Computed values

1. CdIn$_4$As$_4$Se (space group R3m): MACE-MPA-0 (machine-learned potential) (remark: without LO-TO splitting) top zone-centre optical mode 217 cm-1
2. CoSe (space group P63/mmc), -1.2% uniaxial strain along [0001]: GGA-PBEsol (remark: without LO-TO splitting) top zone-centre optical mode 269 cm-1
3. yttrium niobate (YNbO$_4$) (space group P$\bar{4}$m2): GGA-PBE (remark: without LO-TO splitting) top zone-centre optical mode 627 cm-1 [measured: YNbO4 (M fergusonite (monoclinic), C2/c): highest zone-centre phonon = 832 cm⁻¹ (Raman-active modes only, Raman spectroscopy)]
4. ordered Sn$_{0.5}$Ge$_{0.5}$O$_2$ (space group Cmmm), +2.4% uniaxial strain parallel to [010]: rigid-ion Morse (force field) (remark: without LO-TO splitting) top zone-centre optical mode 894 cm-1
5. half-Heusler HfPtSn: LDA (remark: without LO-TO splitting) top zone-centre optical mode 177 cm-1
6. silicon carbide (SiC) (space group R$\bar{3}$m), +0.8% uniaxial strain parallel to [11$\bar{2}$0]: AM05 (remark: without LO-TO splitting) top zone-centre optical mode 935 cm-1 [measured: unstrained SiC (3C (zinc blende), F-43m): highest zone-centre phonon = 797.5 cm⁻¹ (292 K, FTIR reflectance)]
7. B$_2$NP (space group P$\bar{3}$m1): PET-OMat-S (machine-learned potential) (remark: without LO-TO splitting) top zone-centre optical mode 753 cm-1
8. hcp tin: r²SCAN (remark: without LO-TO splitting) top zone-centre optical mode 96 cm-1 [measured: Sn (β-Sn, I41/amd): highest zone-centre phonon = 126.6 cm⁻¹ (Γ5 mode, zero-pressure value of fit to pressure data, Raman spectroscopy)]
9. rocksalt scandium antimonide (space group Fm$\bar{3}$m), -2% uniaxial strain parallel to [001]: SevenNet-0 (machine-learned potential) (remark: without LO-TO splitting) top zone-centre optical mode 156 cm-1
10. LaLuAl$_2$O$_6$ (space group I$\bar{4}$2m): MACE-MPA-0 (machine-learned potential) (remark: without LO-TO splitting) top zone-centre optical mode 748 cm-1
11. YGa$_2$Al$_3$N$_6$ (space group P3m1): PET-OMat-S (machine-learned potential) (remark: without LO-TO splitting) top zone-centre optical mode 804 cm-1
12. alpha-aluminium fluoride (space group R$\bar{3}$c): GGA-PBEsol (remark: without LO-TO splitting) top zone-centre optical mode 694 cm-1
13. AgO$_4$I (space group I$\bar{4}$2m), (001) in-plane biaxial strain of +1%: MACE-MPA-0+D3(BJ) (machine-learned potential) (remark: without LO-TO splitting) top zone-centre optical mode 748 cm-1
14. Bi2S3 (space group R-3m): PET-MAD-S 1.6+D3(BJ) (machine-learned potential) (remark: without LO-TO splitting) top zone-centre optical mode 275 cm-1
15. B3 aluminum phosphide, (110) in-plane biaxial strain of -2.4%: SevenNet-l3i5+D3(BJ) (machine-learned potential) (remark: without LO-TO splitting) top zone-centre optical mode 426 cm-1 [measured: unstrained AlP (F-43m): zone-centre TO phonon = 440 cm⁻¹ (300 K)]
16. SnSiO4 (space group F-43m), at 5 GPa: GGA-PBE (remark: without LO-TO splitting) top zone-centre optical mode 1132 cm-1
17. rutile tin dioxide: rigid-ion Morse (force field) (remark: without LO-TO splitting) top zone-centre optical mode 857 cm-1 [measured: highest zone-centre phonon = 776 cm⁻¹ (rutile, B2g Raman)]
18. B2 ruthenium aluminide, under 12 GPa pressure: LAK (remark: without LO-TO splitting) top zone-centre optical mode 348 cm-1
19. rutile TiO2 (space group P42/mnm), +1.5% biaxial strain in the (001) plane: Buckingham (force field) (remark: without LO-TO splitting) top zone-centre optical mode 827 cm-1 [measured: unstrained TiO2 (rutile, P42/mnm): highest zone-centre phonon = 826 cm⁻¹ (single crystal, B2g mode)]
20. Al4PAs3 (space group Amm2): GGA-PBE (remark: without LO-TO splitting) top zone-centre optical mode 392 cm-1
21. CdZnSeTe (space group Pmm2): LDA (remark: without LO-TO splitting) top zone-centre optical mode 194 cm-1
22. Sb2Te2ClI (space group P3m1): PET-OMAD-S+D3(BJ) (machine-learned potential) (remark: without LO-TO splitting) top zone-centre optical mode 204 cm-1
23. ordered Cd$_{0.5}$Hg$_{0.5}$Te (space group Pmn2$_1$): MACE-MPA-0+D3(BJ) (machine-learned potential) (remark: without LO-TO splitting) top zone-centre optical mode 145 cm-1
24. silver aluminum telluride (AgAlTe$_2$) (space group P$\bar{3}$m1), (0001) in-plane biaxial strain of -1.5%: PET-OMat-S (machine-learned potential) (remark: without LO-TO splitting) top zone-centre optical mode 261 cm-1